r2SCAN run on Nb7Pt in I4/mmm finished: average volume per atom = 18 Å³ per atom
PBEsol run on CrPt6Cu in P4/mmm, P4/mmm-type order, 67% pairs of dissimilar atoms finished: crystal density = 18.76 g/cm3, ⟨dNN⟩ = 2.710 Å
r2SCAN run on Ca2Pt2Zn in Immm finished: average volume per atom = 21 Å³ per atom
PET-MAD-S 1.6 (machine-learned potential) run on Cs3RhF6 in C2/m finished: average volume per atom = 21 Å³ per atom
PET-OMat-S (machine-learned potential) run on NbMoRuPt in F-43m finished: average volume per atom = 16 Å³ per atom
EAM (force field) run on Ni3Ag in I4/mmm finished: average volume per atom = 13 Å³ per atom
LDA run on Cd5MgS5Se in Cm finished: harmonic mean of the directional hole effective masses = 0.345 m_0
PBEsol run on pyrite-type GeN2, uniaxial [111] strain of -3%, laterally clamped (remark: doubtful) finished: CBM effective mass = 0.53 m_0
LDA run on WReS4 in P-6m2 finished: electronic density of states near the Fermi level (within about 0.2 eV) = 0.599 states/eV per atom
LDA run on PbCd3SSe3 in P3m1 (remark: doubtful: it includes the strain energy of another functional's geometry) finished: heat of formation = -0.4 eV per atom
LDA+SOC run on 1T-manganese ditelluride finished: net magnetization = 0.9 μB per atom
r2SCAN+rVV10 run on ordered TaTe0.25S1.75 in R3m finished: heat of formation = -1.1 eV per atom
rev-vdW-DF2 run on SnGe3Se3Te in Pm, under biaxial strain of +2.4% in the (001) plane finished: CBM effective mass = 0.24 m_0
HSE06 run on Pt5CuSi in P4/mmm finished: lowest optical-branch frequency at the BZ center (negative for an imaginary mode) = 51.78 cm⁻¹
HSE06 run on calcium sulphide in P63/mmc finished: theoretical bandgap energy = 3.9 eV [measured: CaS (Fm-3m): band gap = 4.43 eV (roughly, an indirect gap between Γ and X, at an unstated temperature)]
r2SCAN run on 2H-LiTaS2, uniaxial [1-100] strain of -1.5%, laterally clamped finished: ⟨dNN⟩ = 2.489 Å, minimum first-shell distance around S = 2.479 Å, longest S–neighbour distance in the first coordination sphere = 2.531 Å
PET-OMat-S (machine-learned potential) run on Mn2Fe3Al4 in P-3m1, P = 12 GPa finished: average volume per atom = 11 Å³ per atom
PBEsol run on Ni13CoIr2 in P4/mmm finished: theoretical bandgap energy = 0.0 eV
HISS run on Cs2Ge2Se5 in P21/c finished: theoretical bandgap energy = 3.3 eV
LDA run on TiMo2Si3Ge3 in C2, +2.4% uniaxial strain along [010] finished: average volume per atom = 14 Å³ per atom
r2SCAN run on Ca2IrZnC in P4/mmm, at 20 GPa finished: average volume per atom = 17 Å³ per atom
PBEsol run on Au9InSn2 in P-6m2, under biaxial strain of +3% in the (0001) plane finished: average volume per atom = 21 Å³ per atom
PET-MAD-S 1.6 (machine-learned potential) run on tristrontium dinitride in R-3c finished: heat of formation = -0.7 eV per atom [measured: Sr3N2 (phase not stated): formation enthalpy = -93.4 kcal/mol (298 K)]
TPSS run on Li2CaAg2P2 in R-3m, under biaxial strain of -2.4% in the (10-10) plane finished: electronic density of states near the Fermi level (within about 0.2 eV) = 0.103 states/eV per atom
EAM (force field) run on γ-titanium monoaluminide in P4/mmm finished: GH = 22.52 GPa, Young's modulus E in the Hill approximation = 61.02 GPa, C11 = 137.4 GPa, C12 = 42.43 GPa, C13 = 55.76 GPa, C33 = 72.69 GPa [measured: TiAl (L1_0 (gamma), P4/mmm): Young's modulus = 174.1 GPa (polycrystal, 298 K, single-phase, composition off-stoichiometric, electropolished, tensile test); TiAl (γ, P4/mmm): shear modulus = 70.1 GPa]
BEEF-vdW run on MnFe3Co3Pt in Pmm2, under biaxial strain of +2.4% in the (010) plane finished: electronic density of states near the Fermi level (within about 0.2 eV) = 0.818 states/eV per atom, near-EF spin polarization = -47.98 %, maximum local spin moment = 3.051 Bohr magnetons, strain energy Es = 13.65 meV/atom, average in-plane stress (tensile positive) = 7.050 GPa
GAM run on Ir2ZnAl in Pm-3m (remark: doubtful) finished: electronic density of states near the Fermi level (within about 0.4 eV) = 0.290 states/eV per atom
MS0 run on CsNa2AgO2 in I4/mmm finished: theoretical bandgap energy = 2.4 eV
r2SCAN run on Fe14AlSn in Cmmm finished: electronic density of states near the Fermi level (within about 0.4 eV) = 0.636 states/eV per atom, near-EF spin polarization = -47.74 %, maximum local spin moment = 2.913 Bohr magnetons
r2SCAN+D3(BJ) run on titanium(IV) selenide in R-3m finished: avg. Fermi velocity vF = 3.548 10⁵ m/s
LDA run on InZrN2 in P4/mmm finished: electronic density of states near the Fermi level (within about 0.4 eV) = 0.284 states/eV per atom
HSE06 run on BeMnO2 in I-42d (remark: not the ground state) finished: C44 = 107.9 GPa, maximum local spin moment = 4.520 Bohr magnetons, Poisson's ratio from the Hill-averaged bulk and shear moduli = 0.321, longitudinal wave velocity of the polycrystalline aggregate = 7.801 km/s, polycrystalline transverse sound velocity = 4.010 km/s, ΘD (elastic) = 628.9 K